DFT results

Calculations on zinc-blende CdSe (F-43m) with HSE06+D3 yield a bulk modulus of 57 GPa. Experimentally, CdSe (wurtzite, P63mc) has a bulk modulus of 53 GPa.

Calculations on C15 NdPt2 with AM05 yield an a-axis length of 7.681 Å. Experiment gives it a = 7.694 Å (diffraction).

Calculations on δ-Er2S3 (P21/m, monoclinic) with HSE yield a V/N of 23.1 A^3/atom. As measured, it has a volume of 22.95 Å³/atom (diffraction).

Calculations on La5Si3 (I4/mcm, tetragonal) with HSE yield a magnetic moment of 0.11 μB per atom.

Calculations on Pb5S2I6 (C2/m, monoclinic) with PBE0 yield a V/N of 38.0 A^3/atom. Measurements on it find a volume of 35.26 Å³/atom (diffraction).

Calculations on CrB-type NbB (Cmcm) with BEEF-vdW yield a V/N of 11.5 A^3/atom. In the lab, it shows a volume of 11.39 Å³/atom (diffraction).

Calculations on Ca3Fe2Si3O12 (Ia-3d) with rVV10 yield a site-resolved spin magnetic moment of Fe of 3.83 Bohr magnetons.

Calculations on CsSc(SeO3)2 (Pnma, orthorhombic) with B3LYP (remark: it relaxed far from the starting structure) yield a formation energy from the elements of -1.85 eV atom⁻¹.

With vdW-DF2, we obtain for Ta (Im-3m) an elastic modulus C33 of 238 GPa, an elastic modulus C44 of 65.6 GPa and an elastic modulus C66 of 65.6 GPa. When it is measured, the C44 is 82 GPa (single crystal, 300 K).

Calculations on gamma'-MoC (P63/mmc, hexagonal) with PBE+D3 yield a bulk modulus of 350 GPa.

With B3LYP, we obtain for AlSb (F-43m) an elastic modulus C33 of 82.0 GPa, an elastic modulus C44 of 41.9 GPa and an elastic modulus C66 of 41.9 GPa. Experiment gives it a C44 of 41.3 GPa (ZnS type, single crystal, adiabatic).

With optB86b-vdW, we obtain for L12 FeNi3 a polycrystalline shear modulus G of 102 GPa, a Young's modulus (isotropic average) of 263 GPa, a ν (polycrystalline) of 0.292, an elastic modulus C11 of 297 GPa, an elastic modulus C12 of 167 GPa and an elastic modulus C13 of 167 GPa. Experiment gives FeNi3 (Pm-3m) a C11 of 246 GPa (298 K) and a C12 of 153.8 GPa (rectangular parallelepiped resonance).

Calculations on δ3-MoN with rev-vdW-DF2 yield a formation energy from the elements of -0.59 eV atom⁻¹. When MoN (phase not stated) is measured, the formation enthalpy is -17 kcal/mol.

Calculations on Co3O4 (Fd-3m, cubic) with rVV10 yield a bulk modulus of 204 GPa. In experiments on it, the bulk modulus is 190.5 GPa (polycrystal, 295 K, resonant ultrasound spectroscopy).

With HSEsol, we obtain for kyawthuite (BiSbO4) (C2/c) a calculated energy band gap of 4.42 eV.

Calculations on K2Sn2S5 (C2/c, monoclinic) with r²SCAN yield a V/N of 26.9 A^3/atom.

With HSE, we obtain for GdFeO3 (Pnma) (on the r2SCAN+rVV10 structure) (remark: on the structure from r²SCAN+rVV10, of the electrons alone, at long wavelengths) an optical refractive index of 2.26 and an optical anisotropy Δn of 0.0398.

Calculations on Cu3N (Pm-3m) with OFR2 (remark: without LO-TO splitting) yield a highest Γ-point phonon frequency of 664 1/cm. In experiments on Cu3N (cubic anti-ReO3, Pm-3m), the highest zone-centre phonon is 629.1 cm⁻¹ (film, FTIR reflectivity and transmissivity).

With BEEF-vdW, with its ensemble's spread, we obtain for m-Li2ZrO3 a formation energy from the elements of -2.77 eV atom⁻¹. In experiments on Li2ZrO3 (C2/c), the formation enthalpy is -1760.2 kJ/mol (298.15 K).

With vdW-DF3-opt2, we obtain for Ca12Al14O33 (I-4, tetragonal) a calculated smallest direct band-gap energy Eg,dir of 1.72 eV. Experiment gives Ca12Al14O33 (I-43d) an optical gap of 5.0 eV (approximate value, undoped insulating).

With r²SCAN, corrected for spin-orbit coupling, we obtain for Cs2AgBiCl6 double perovskite (Fm-3m, cubic) a formation energy from the elements of -1.55 eV atom⁻¹.

Calculations on B19 TiPd (Pmma, orthorhombic) with revPBE yield a formation energy from the elements of -0.53 eV atom⁻¹.

With LDA, we obtain for AlB2-type MnB2 (P6/mmm) an a-axis length of 2.959 Å and a cell length c of 2.839 Å. Experimentally, it has a = 3.009, c = 3.037 Å (hexagonal).

Calculations on brucite (Mg(OH)2) (on the r2SCAN+rVV10 structure) with RPA yield a cohesive energy of 4.08 eV atom⁻¹. In experiments on Mg(OH)2 (P-3m1), the cohesive energy is 2005.9 kJ/mol (298.15 K, atomisation enthalpy at 298 K).

With HSE, we obtain for Sr2Bi2O5 (Pnma, orthorhombic) a calculated energy band gap of 3.26 eV.

Calculations on BaEu2ZnO5 (Pnma, orthorhombic) with r²SCAN+rVV10 yield a V/N of 14.3 A^3/atom. Measurements on BaEu2ZnO5 (Pnma) find a volume of 14.48 Å³/atom (diffraction).

With RPBE, we obtain for HoPt3 (Pm-3m, cubic) a V/N of 17.7 A^3/atom. When HoPt3 (Pm-3m) is measured, the volume is 16.78 Å³/atom (diffraction).

Calculations on C15 HfV2 (Fd-3m) with r²SCAN yield a V/N of 16.7 A^3/atom. Experimentally, it has a volume of 16.54 Å³/atom (diffraction).

With optB88-vdW, we obtain for Ce3Pd3Bi4 (I-43d, cubic) a site-resolved spin magnetic moment of Ce of 0.00 Bohr magnetons.

Calculations on SrCd2Sb2 (P-3m1, trigonal) with r²SCAN0 yield a calculated smallest direct band-gap energy Eg,dir of 1.43 eV.

Calculations on cubic perovskite TlMnCl3 with r²SCAN+U+rVV10 yield an elastic modulus C33 of 74.3 GPa, an elastic modulus C44 of 18.0 GPa and an elastic modulus C66 of 18.0 GPa.

With BEEF-vdW, with its ensemble's spread, we obtain for Heusler Ni2HfGa a formation energy from the elements of -0.54 eV atom⁻¹.